| compound | space group | functional | remark | result | experimental value |
|---|---|---|---|---|---|
| orthorhombic CaZrO3 | Pnma | optB86b-vdW | - | ΔHf -3.53 eV/atom | formation enthalpy = -1765.2 kJ/mol (298 K) |
| Mn2BaP2 | I4/mmm | DFT (PBE) | - | spin moment per Mn atom 2.87 μ_B | ordered moment = 4.2 μB (ThCr2Si2-type tetragonal, powder, for Mn, neutron diffraction) |
| W2BiErO9 | Pnma | vdW-DF-cx | 4f levels left out | calculated E_gap 2.69 eV | - |
| Gd5Si3 | P6_3/mcm | r2SCANh | - | a 8.622 angstrom; length of lattice vector c 6.371 angstrom | a = 8.507 Å (Mn5Si3 type) |